Simulation summary

Within PBEsol, the (010) surface of PtNi2Al3 [Cmmm] (18.5 Å film) is found to have a mean nearest-neighbour distance of 2.497 angstrom, a film thickness t from the outermost nuclear positions of 16.77 angstrom and a shortest interatomic distance of 2.425 angstrom. Within LDA, the (11-20) face of ilmenite-type MgGeO3 [R-3] (9.8 Å film) is found to have an ionization potential of 7.3 eV. Within PBEsol, Mg substituting for Al in Ga2AlN2As [P3m1] (1 in 4) is found to have a ΔE_sub of -0.5 eV. The (100) surface of ZrO2 [Pca21] (7.9 Å film) was studied in PBE (remark: doubtful: it includes the strain energy of another functional's geometry), where its surface energy per unit area equals 1.1 J m-2. In experiments on ZrO2 (monoclinic, P21/c), the mean surface energy is 3.4 J/m² (surface enthalpy, anhydrous surface, averaged over facets, calorimetry on nanoparticles). The (1 1 0) face of B2 MgLa (11.2 Å film) was studied in PBE, where its surface energy per unit area equals 0.8 J m-2. A S_As center in Si3As4 [P-43m] (1 in 16) was studied in SCAN (remark: doubtful: it includes the strain energy of another functional's geometry), where its ΔE_sub equals 0.2 eV. Within PET-MAD-S 1.6 (machine-learned potential), the (0 0 1) face of orthorhombic SnF2 (12.3 Å film) is found to have a surface energy per unit area of 0.1 J m-2. Within revPBE, the (11-20) surface of TiWN [P3m1] (7.5 Å film) (remark: doubtful: it includes the strain energy of another functional's geometry) is found to have a surface energy per unit area of 2.5 J m-2. Within SevenNet-l3i5 (machine-learned potential), the (10-10) surface of hcp Sr [P63/mmc] (14.5 Å film) is found to have a surface energy per unit area of 0.1 J m-2. Within LDA, NbWCr2N2 [P4mm] is found to have a N(E) within ~0.2 eV of EF of 0.415 states/eV per atom. Within LDA, the (11-20) face of MgSnSTe [R3m] (18.3 Å film) is found to have a surface energy per unit area of 0.5 J m-2. The (0 0 1) face of CoPd [C2/m] (13.1 Å film) was studied in BLYP (remark: doubtful: it includes the strain energy of another functional's geometry), where its surface energy per unit area equals 1.2 J m-2. Si substituting for Sb in Al4Sb3As [P-43m] (1 in 12) was studied in PBEsol, where its a equals 6.015 angstrom, its mean distance between the dopant and its 4 nearest neighbours equals 2.441 angstrom and its relative change in volume per atom equals -1.571 %. Within PBE, the (100) surface of BaAl4 [I4/mmm] (6.9 Å film) is found to have a mean nearest-neighbour distance of 2.876 angstrom, a film thickness t from the outermost nuclear positions of 4.856 angstrom and a shortest interatomic distance of 2.687 angstrom. Within PBE, PbSnSTe [R3m] is found to have an average volume per atom of 30 A^3/atom. Within r2SCAN, the (11-20) face of InGa2SbAs2 [P3m1] (6.4 Å film) is found to have an EA of 4.5 eV. Within LDA, an In_Ge center in ordered Ge0.5Si0.5C [P-4m2] (1 in 8) (remark: doubtful) is found to have a M_tot per cell of 0.373 μB and a maximum spin magnetic moment on a single atom of 0.049 μB. Within PET-OMat-S (machine-learned potential), the (1 1 0) face of LiZn [Pm-3m] (12.9 Å film) is found to have a surface energy per unit area of 0.6 J m-2. Within HSE06@PBE, WMo3Se3S3Te2 [Pm] is found to have a computed largest Eg near the Fermi energy of 1.077 eV and a computed ε(lowest unoccupied) − ε(highest occupied) of 1.077 eV. Within HSE06, the (0 1 0) face of AlNbO4 [Pbcn] (5.6 Å film) is found to have a computed band-gap energy of 5.5 eV. Within PBEsol, a Cu_Rh× center in CuRh2Se4 [I4_1/amd] (28-atom cell) is found to have an average outward relaxation of the first-neighbor shell around the defect of 0.018 angstrom and a maximum change in position of a host atom of 0.092 angstrom. Within TPSS, TiVO4 [I-4m2] is found to have a magnetic moment of 0.2 Bohr magnetons per atom. Within PBEsol, the (100) surface of Mg4CdS5 [I-4m2] (6.0 Å film) is found to have an EA of 3.4 eV. Within MACE-MPA-0 (machine-learned potential), Ta substituting for Nb (site 2 of 2) in LaYNb2O8 [C2] (1 in 4) is found to have a ΔE_sub of -0.9 eV. A Ga_Ge center in TaTi3Si3Ge [Pmm2] (1 in 4) was studied in r2SCAN, where its N(E) within ~0.4 eV of EF equals 0.534 states/eV per atom. A V_Mo× center in a sheet of MoS2 (under +1.2% of biaxial strain in its plane, 36-atom cell) was studied in PBEsol, where its ionization potential equals 5.7 eV. Within r2SCAN, the (1 0 0) face of BiCuSeO [P4/nmm] (7.9 Å film) is found to have a computed band-gap energy of 0.7 eV. As measured, bulk BiCuSeO (P4/nmm) has a band gap of 0.82 eV (powder, infrared diffuse reflectance). A (010) film of IrPt (about 8 Å thick, with Co for the outermost Ir) was studied in r2SCAN, where its magnetic moment equals 0.7 Bohr magnetons per atom. Within r2SCAN, the (1 0 0) face of ordered Ga0.2Al0.8P [I-4m2] (5.8 Å film) is found to have an EA of 5.1 eV. The (1 1 0) face of MgAgAs-type YAuPb (9.5 Å film) was studied in PBEsol, where its N(E) within ~0.2 eV of EF equals 0.489 states/eV per atom. The (11-20) face of LiFeN [P6_3mc] (8.8 Å film) was studied in PW91 (remark: doubtful: it includes the strain energy of another functional's geometry), where its surface energy per unit area equals 1.8 J m-2. Within PBEsol, the (11-20) face of ordered AlAs0.5Sb0.5 [P3m1] (6.3 Å film) is found to have a surface energy per unit area of 0.6 J m-2.